[LDA] FeAl3Co4 (space group P4/mmm, no. 123), +3% biaxial strain in the (100) plane: net magnetic moment = 0.66 μB/atom
[PBE] Al4CuPtIr2 (space group Pm, no. 6), +2% uniaxial strain along [100]: density of states within about 0.2 eV of the Fermi level = 0.450 states/eV per atom, energy relative to the unstrained cell = 2.187 meV/atom, uniaxial stress, positive in tension = 2.174 GPa
[MACE-MPA-0 (machine-learned potential)] VWO4 (space group Cmmm, no. 65) (remark: doubtful: it relaxed to a cell whose proportions differ from the given one's by over 8%): shear modulus (Hill average) = 75.19 GPa, Young's modulus (Hill average) = 198.8 GPa, Poisson's ratio (Hill average) = 0.322, longitudinal speed of sound in a polycrystal = 6.324 km/s, transverse speed of sound in a polycrystal = 3.241 km/s, elastic Debye temperature = 478.1 K
[PBE] MoSi2-type Ni2Ta, at 10 GPa: volume = 12.6 Å³/atom; vs measured: Ni2Ta (I4/mmm) at ambient pressure: volume 13.23 Å³/atom (diffraction)
[r2SCAN] LaB6 (space group Pm-3m): volume = 10.2 Å³/atom; vs measured: volume 10.26 Å³/atom (diffraction)
[PBE] wurtzite GaSb (space group P6_3mc, no. 186): volume = 30.0 Å³/atom
[PET-OMat-S (machine-learned potential)] NiPdSi2 (space group Pmn2_1, no. 31): shear modulus (Hill average) = 55.59 GPa, Young's modulus (Hill average) = 148.4 GPa
[PBE] hexagonal FeInO3: volume = 12.2 Å³/atom; vs measured: volume 11.67 Å³/atom (296 K, diffraction)
[PBEsol] GaCuC2O6 (space group R-3, no. 148): volume = 9.3 Å³/atom
[PBEsol] eskolaite (Cr2O3), -3% biaxial strain in the (0001) plane: strain normal to the (0001) plane = 3.239 %
[PBEsol] In3ScN4 (space group Pc): volume = 15.1 Å³/atom
[PBE] InAgCs2Cl6 double perovskite (space group Fm-3m, no. 225), +3% biaxial strain in the (001) plane: computed smallest direct gap = 1.090 eV
[GLLB-SC] Ga3AlN4 (space group Pm): hole mass (harmonic mean over directions) = 0.473 m_e
[PBEsol] ThCr2Si2-type Co2LaP2 (space group I4/mmm, no. 139), on the lattice of SrCo2P2: net magnetic moment = 0.13 μB/atom; vs measured: unstrained Co2LaP2 (tetragonal, I4/mmm): saturation moment per atom 0.156 μB (magnetic measurement)
[PBE] Cu3TaAs2I2 (space group Cmm2): computed band gap = 0.45 eV
[PBE+D3(BJ)] ZrCl4 (space group P2/c, no. 13), -2.4% uniaxial strain along [100]: volume = 27.3 Å³/atom; vs measured: unstrained ZrCl4 (P2/c): volume 27.82 Å³/atom (diffraction)
[HSE06+D3(BJ)] ordered CuIn0.5Al0.5O2 (space group P2/m, no. 10): computed band gap = 2.52 eV
[LAK] MoSnCaO6 (space group P312, no. 149): mean electron effective mass = 0.93 m_e
[PBE] fcc W (remark: doubtful): density of states within about 0.2 eV of the Fermi level = 1.300 states/eV per atom
[MACE-MPA-0 (machine-learned potential)] Ti2PbBaO6 (space group P4mm, no. 99): volume = 13.4 Å³/atom
[r2SCAN] NbMoTi2Si4 (space group Pmm2): formation energy = -0.38 eV/atom
[PBE] Al2NP (space group P3m1, no. 156), -2.25% biaxial strain in the (10-10) plane, other dimensions held (remark: without LO-TO splitting): highest zone-center phonon frequency = 669 cm-1
[PBEsol] Ti2SiN4 (space group Cc): volume = 10.9 Å³/atom
[AM05] NbN (space group Fm-3m), on the lattice of ZrN: Poisson's ratio (Hill average) = 0.291, longitudinal speed of sound in a polycrystal = 6.426 km/s, transverse speed of sound in a polycrystal = 3.490 km/s, elastic Debye temperature = 509.5 K; vs measured: unstrained NbN (Fm-3m): Poisson's ratio 0.26 (sound velocity), Debye temperature 363 K (calorimetric, heat capacity); unstrained NbN (hexagonal epsilon-NbN, P63/mmc): longitudinal speed of sound 8.77 km/s (ceramic, 300 K, ultrasonic interferometry), transverse speed of sound 4.91 km/s (ceramic, 300 K, ultrasonic interferometry)
[PBE+U] Mn3Li2SbO8 (space group P31c, no. 159): formation energy = -2.12 eV/atom
[PBEsol] Mg2SSe (space group R3m): lowest optical phonon at the zone centre (negative if imaginary) = 65.27 cm⁻¹
[PBEsol] Si2GeO6 (space group C222, no. 21), +2.4% biaxial strain in the (100) plane: longest distance from O to its first shell of neighbours = 1.757 Å, strain normal to the (100) plane = -2.378 %
[PBEsol] antiperovskite InSc3N (space group Pm-3m, no. 221): formation energy = -1.25 eV/atom
[rVV10] MoW2S6 (space group P3m1, no. 156): lowest optical phonon at the zone centre (negative if imaginary) = 20.84 cm⁻¹
[r2SCAN] Ta2Y2CaO9 (space group I4/mmm, no. 139), at 4 GPa: volume = 12.9 Å³/atom
[MACE-MPA-0 (machine-learned potential)] HgAg2O2 (space group I4/mmm, no. 139): volume = 16.5 Å³/atom; vs measured: HgAg2O2 (P43212): volume 16.05 Å³/atom (diffraction)
[PBEsol] ordered In0.5Ga0.5AlO3 (space group R3, no. 146): volume = 9.9 Å³/atom